DFT results

Calculations on Ca2In6Cd (space group P-3m1) with HSE06 yield a mean atomic volume of 27.0 Å3/atom.

With HISS, we obtain for AgCuIr4 (space group Amm2, no. 38) a mean atomic volume of 14.0 Å3/atom.

Calculations on PtS6V2 (space group C2/m, no. 12) (under 3 GPa) with r2SCAN+D3(BJ) yield a mean atomic volume of 16.4 Å3/atom.

Calculations on CuFe2Zr3 (space group P4/mmm, no. 123) with r2SCAN yield a mean atomic volume of 16.2 Å3/atom.

With PBEsol, we obtain for As3NaZn4 (space group R-3m, no. 166) a mean atomic volume of 19.9 Å3/atom. Experiment gives it a volume of 20.61 Å³/atom (200 K, diffraction).

Calculations on GeO4Si (space group Cm, no. 8) (Cm atomic arrangement with 75% mixed pairs) with rigid-ion Morse (force field) (remark: doubtful: it relaxed to a cell whose proportions differ from the given one's by over 8%) yield a mean atomic volume of 21.1 Å3/atom.

Calculations on MnTe (space group I4/m, no. 87) with SevenNet-l3i5 (machine-learned potential) yield a mean atomic volume of 27.6 Å3/atom. Experiment gives MnTe (P63/mmc) a volume of 25.08 Å³/atom (diffraction).

Calculations on IrMoNi (space group P2_1/m, no. 11) (biaxially strained by -1% in the (001) plane) with HSE06 yield a mean atomic volume of 13.1 Å3/atom.